First-principles data

[LDA+SOC] SrRhGeSi2 [I4mm]: atomic volume = 18 A^3/atom
[PBEsol] MgTiRhTl intermetallic [F-43m]: formation energy from the elements = -0.2 eV/atom
[HSE06+D3] LaH2I [P-3m1], +5.4% shear strain between [11-20] and [0001]: average nearest-neighbor distance = 2.591 Å, min. La–1NN distance = 2.367 Å, distance from La to its farthest first-shell neighbor = 2.566 Å
[vdW-DF3-opt2] Cs3RbPd2Te4 [C2]: formation energy from the elements = -0.8 eV/atom
[PET-OMat-S (machine-learned potential)] MgCdZn2Se4 (magnesium cadmium zinc selenide) [Pmm2]: Hill-averaged shear modulus GH = 20.45 GPa, aggregate Young's modulus Y (VRH) = 53.90 GPa, Poisson's ratio (Voigt–Reuss–Hill average) = 0.318, longitudinal wave speed cL in a polycrystal = 4.051 km/s, polycrystalline transverse sound velocity = 2.092 km/s, Debye temperature from elastic wave velocities = 235.7 K
[HSE06] Sr2CuO3 (strontium copper oxide) [Immm], +2% biaxial strain in the (010) plane, other dimensions held: density of states within about 0.2 eV of the Fermi energy = 0.091 states/eV per atom, total energy per atom referenced to zero strain = 8.194 meV/atom, average in-plane normal stress (+ tensile, − compressive) = 4.301 GPa
[BLYP] Pd2In3 intermetallic [P-3m1], -1.2% uniaxial strain along [0001]: atomic volume = 23 A^3/atom
[r2SCAN] L12 NbIr3, +2.25% biaxial strain in the (001) plane (remark: without LO-TO splitting): ω_max(Γ) = 163 cm⁻¹
[LDA] CuAl3 intermetallic [P21/m]: calculated band gap Eg = 0.0 eV
[r2SCAN] TiMnCoSn intermetallic [F-43m] (remark: without LO-TO splitting): ω_max(Γ) = 275 cm⁻¹
[r2SCAN+rVV10] Pt3TeSSe4 [P3m1]: density of states within about 0.2 eV of the Fermi energy = 0.211 states/eV per atom
[r2SCAN] BaLa intermetallic [P-6m2], on the lattice of BaSr (remark: doubtful): ωp ∥ c = 2.344 eV
[HSE06+D3] Y2CBr2 [R-3m], +1.2% shear strain between [11-20] and [0001] (remark: without LO-TO splitting): ω_max(Γ) = 523 cm⁻¹
[r2SCAN+D3(BJ)-ATM] Hf2Pt2GeSn [R3m]: low-frequency dielectric constant = 19
[r2SCAN+rVV10] V4Ni [C2/m]: density of states within about 0.2 eV of the Fermi energy = 1.026 states/eV per atom
[PET-OMat-S (machine-learned potential)] Pt7Pd intermetallic [Fm-3m] (remark: without LO-TO splitting): ω_max(Γ) = 200 cm⁻¹
[HSE06+D3(BJ)] H2GaCl5 [P1]: calculated min. direct gap = 5.869 eV
[PET-OMAD-S (machine-learned potential)] Hf3GeO8 [I-42m]: atomic volume = 11 A^3/atom
[r2SCAN] Li2CdSiSeTe3 [Cm] (remark: doubtful): harmonic mean of the directional hole effective masses = 0.798 mₑ
[BEEF-vdW] NbPtGe [P21/m]: atomic volume = 17 A^3/atom
[LDA] Co2AlSi (cobalt aluminum silicide) [Fm-3m]: formation energy from the elements = -0.7 eV/atom
[GAM] MgSc2GeO6 [P-3m1], -1.6% biaxial strain in the (0001) plane: total energy per atom referenced to zero strain = 3.375 meV/atom, average in-plane normal stress (+ tensile, − compressive) = -3.293 GPa
[PET-MAD-S 1.6 (machine-learned potential)] AgIn2BiI6 (silver indium bismuth iodide) [R3]: bulk modulus B0 = 17 GPa
[r2SCAN] Ca3SiO [Imma]: lowest ω_opt(Γ) (< 0 if imaginary) = 10.69 cm⁻¹
[HSE06] SrAgP (strontium silver phosphide) [P63/mmc]: density = 5.346 g/cm3, average nearest-neighbor distance = 2.797 Å, a-axis length = 4.417 Å, unit-cell edge length c = 8.327 Å, average Sr-site bond length (12 nearest neighbors) = 3.292 Å; vs expt.: a = 4.409 Å (X-ray diffraction)
[PBEsol] BaGa2B2O7 [R32]: lowest ω_opt(Γ) (< 0 if imaginary) = -72.09 cm⁻¹, mean high-frequency relative permittivity = 2.731, static refractive index n(0) averaged over directions = 1.653, ne − no = -0.043
[PBEsol] La2ScInO (lanthanum scandium indium oxide) [P4/mmm]: formation energy from the elements = -1.5 eV/atom
[HISS] RbLiMg3O4 (rubidium lithium magnesium oxide) [Cm]: calculated min. direct gap = 6.215 eV, Hill-averaged shear modulus GH = 51.97 GPa, aggregate Young's modulus Y (VRH) = 130.1 GPa, Poisson's ratio (Voigt–Reuss–Hill average) = 0.252, longitudinal wave speed cL in a polycrystal = 6.808 km/s, polycrystalline transverse sound velocity = 3.920 km/s
[HSE06] SrAs2Sc2O7 [R32]: calculated band gap Eg = 5.3 eV
[PBEsol] PdNiGeSi [Pmn21] (remark: doubtful): density of states within about 0.2 eV of the Fermi energy = 0.257 states/eV per atom
[PET-OMat-S (machine-learned potential)] Al3P2N [I-4m2]: Hill-averaged shear modulus GH = 60.08 GPa, aggregate Young's modulus Y (VRH) = 151.5 GPa, stiffness matrix element C11 = 205.6 GPa, stiffness matrix element C12 = 47.10 GPa, stiffness matrix element C13 = 76.81 GPa, stiffness matrix element C33 = 141.8 GPa
[r2SCAN] Cs3RbN6Br2 [P4] (remark: doubtful): harmonic mean of the directional hole effective masses = 3.221 mₑ